{"compound": "zinc-blende GaAs", "space_group": "F-43m", "method": "an optimally tuned hybrid (PBE-based, with a spin-orbit correction)", "calculated optimally tuned hybrid-functional separation between the lowest direct gap and the fundamental gap [eV]": 0.00}
{"compound": "ordered Ba0.25Ca0.75Se", "space_group": "R-3m", "system": "(01-15)-oriented surface", "method": "r²SCAN+rVV10", "surface energy γ [J/m^2]": 0.65}
{"compound": "MgYO2F", "space_group": "R3m", "method": "r²SCAN", "calculated smallest direct gap [eV]": 4.48}
{"compound": "CuF2", "space_group": "P42/mnm", "method": "r²SCAN", "net magnetization [μ_B/atom]": 0.33}
{"compound": "KMgP", "space_group": "P4/nmm", "method": "HSE", "calculated electronic band gap [eV]": 2.58}
{"compound": "AlBP2", "space_group": "I-42d", "method": "r²SCAN+rVV10", "B0 [GPa]": 122}
{"compound": "Ba2Sr4Ge3N4", "space_group": "Ccce", "system": "temperature: 300, bands: hse06, doping: 20", "method": "Boltzmann transport in two models of scattering (r²SCAN's bands fitted to HSE06's, with spin-orbit coupling)", "dual-sign Seebeck coefficient at 300 K [uV/K]": 185}
{"compound": "PbDy3B", "space_group": "Pm-3m", "method": "Meep, on r²SCAN", "wire-grid PER at 365 nm [dB]": 41.5, "365 nm transmittance as a wire-grid polarizer [%]": 63}
{"compound": "ZnBeSe2", "space_group": "I-42d", "system": "temperature: 300", "method": "Boltzmann equation in PET-MAD, on a structure that the potential relaxed and DFT didn't", "average lattice thermal conductivity at 300 K from the Boltzmann transport equation with a machine-learned potential [W/(m·K)]": 18.37, "lattice thermal conductivity along the most conductive direction at 300 K from the Boltzmann transport equation with a machine-learned potential [W/(m·K)]": 18.72, "lattice thermal conductivity along the least conductive direction at 300 K (BTE, machine-learned potential) [W/(m·K)]": 17.67, "κL,max/κL,min at 300 K (MLIP, BTE)": 1.06, "average isotopically pure lattice thermal conductivity at 300 K (BTE, machine-learning potential) [W/(m·K)]": 19.86, "mean ratio of phonon linewidth to phonon frequency at 300 K from the Boltzmann equation with MLIP force constants [%]": 0.51}
{"compound": "PdFe2F6", "space_group": "P42/mnm", "system": "temperature: 300, grain: 50", "method": "Boltzmann equation in r²SCAN+U", "remark": "without scattering by spins", "κl,avg (300 K, phonon BTE, r2SCAN+U) [W/(m·K)]": 5.98, "lowest directional κL at 300 K (r2SCAN+U, phonon BTE) [W/(m·K)]": 5.38, "ratio of maximum to minimum directional lattice thermal conductivity at 300 K from the Boltzmann transport equation with r2SCAN+U": 1.33, "average lattice thermal conductivity at 300 K for a grain size of 50 nm (r2SCAN+U) [W/(m·K)]": 3.9}
{"compound": "BaPt3Zn2", "space_group": "P6/mmm", "method": "r²SCAN", "net magnetization [μ_B/atom]": 0.00}
{"compound": "AgAuSiSe3", "space_group": "P21/c", "method": "r²SCAN+rVV10", "E_f [eV per atom]": -0.24}
{"compound": "BeMg3S4", "space_group": "P-43m", "system": "temperature: 300", "method": "HSE", "HSE06 κph(300 K) along the crystallographic c axis from the Peierls–Boltzmann equation [W/(m·K)]": 25.07}
{"compound": "Ag2InGaTe4", "space_group": "I-42m", "system": "temperature: 300", "method": "r²SCAN+rVV10", "κph ∥ c (300 K, BTE, r2SCAN) [W/(m·K)]": 1.11}
{"compound": "HfB2O5", "space_group": "P21/c", "method": "r²SCAN", "atomic volume [A^3/atom]": 8.5}
{"compound": "Sc5As4Te", "space_group": "Immm", "system": "(001)-oriented surface", "method": "r²SCAN", "surface energy γ [J/m^2]": 0.73}
{"compound": "Ta2Ca2O6F", "space_group": "Fd-3m", "method": "r²SCAN", "degree of current spin polarization (negative when minority-spin dominated) [%]": 38, "smallest unscreened plasma frequency for any polarisation direction [eV]": 0.50, "free-carrier plasma frequency along the direction where it is highest [eV]": 0.50, "ρλ product [10⁻¹⁶ Ω m²]": 219.3, "best-axis resistivity scaling figure of merit ρ0 × λ [10⁻¹⁶ Ω m²]": 219.3, "ρ × λ (worst-case axis) [10⁻¹⁶ Ω m²]": 219.3}
{"compound": "IrOsBaB2", "space_group": "I-4m2", "system": "gap: HSE06, wavelength: 248, period: 100, width: 30, height: 150", "method": "an index that was given by hand", "remark": "with an index that was given by hand", "wire-grid PER at 248 nm [dB]": 65.1, "film RI at 248 nm": 2.76, "thin-film extinction coefficient (k) at λ = 248 nm": 1.60}
{"compound": "ZrSc3N4", "space_group": "Pm-3m", "method": "GGA-PBEsol", "ρ(300 K) [μΩ·cm]": 11.2}
{"compound": "hexagonal Li3P", "space_group": "P63/mmc", "experiment": "bulk modulus = 30 GPa (hexagonal Na3As-type, powder, 300 K, XRD pressure-volume data)", "method": "r²SCAN+rVV10", "B0 [GPa]": 42}
{"compound": "AlTi2C", "space_group": "P4/nmm", "method": "r²SCAN", "r2SCAN electron-phonon resistivity at 300 K in the lowest-resistivity direction, including any SOC correction [μΩ·cm]": 21.59}
{"compound": "Ni2HfCaSb2", "space_group": "I-42d", "method": "r²SCAN", "atomic volume [A^3/atom]": 19.9}
{"compound": "SrO2", "space_group": "Pna21", "experiment": "SrO2 (I4/mmm): volume = 13.76 Å³/atom (diffraction)", "method": "rev-vdW-DF2", "atomic volume [A^3/atom]": 14.8}
{"compound": "CuCsF3", "space_group": "I4/mcm", "method": "r²SCAN+U", "E_f [eV per atom]": -2.38}
{"compound": "Re2CaO8", "space_group": "P-3", "method": "HSE", "calculated electronic band gap [eV]": 5.75}
{"compound": "BiNb3S6", "space_group": "P6322", "system": "temperature: 300", "method": "r²SCAN", "remark": "without scattering by electrons", "lattice contribution to the thermal conductivity at 300 K, maximized over direction (Boltzmann equation, r2SCAN functional) [W/(m·K)]": 8.76, "mean κ_lat at 300 K with no phonon–isotope scattering (r2SCAN phonon BTE) [W/(m·K)]": 7.05, "κL along a at 300 K (BTE, r2SCAN) [W/(m·K)]": 8.76, "b-axis lattice thermal conductivity at 300 K from the Boltzmann transport equation with r2SCAN [W/(m·K)]": 8.76, "κph ∥ c (300 K, BTE, r2SCAN) [W/(m·K)]": 3.51}
{"compound": "ZnSn7O8", "space_group": "R3", "method": "r²SCAN+rVV10", "B0 [GPa]": 36}
{"compound": "hexagonal tungsten bronze-type AlF3", "experiment": "AlF3 (R-3c): band gap = 11.0 eV (approximate value)", "method": "HSE", "calculated electronic band gap [eV]": 10.26}
{"compound": "InLiSb4", "space_group": "Pnma", "method": "r²SCAN", "atomic volume [A^3/atom]": 31.8}
{"compound": "HfTa6O12", "space_group": "Imm2", "method": "r²SCAN", "remark": "the magnetic order is undecided", "largest atom-resolved magnetic moment [Bohr magnetons]": 0.08, "saturation magnetization [T]": 0.05, "Fermi-level spin polarization magnitude [%]": 7, "ferromagnetic stabilization energy relative to the lowest competing magnetic order [meV per magnetic atom]": 1}
{"compound": "WZnO4", "space_group": "C2/m", "method": "r²SCANh", "calculated electronic band gap [eV]": 3.55}
{"compound": "Cu2CdP8", "space_group": "P21/c", "system": "temperature: 300", "method": "derived from AMSET without the carriers' screening of phonons (r²SCAN's bands fitted to HSE06's, with spin-orbit coupling), and from the phonons' Boltzmann equation (r²SCAN+rVV10)", "p-type zT_max at 300 K using the computed κ_lat": 0.29}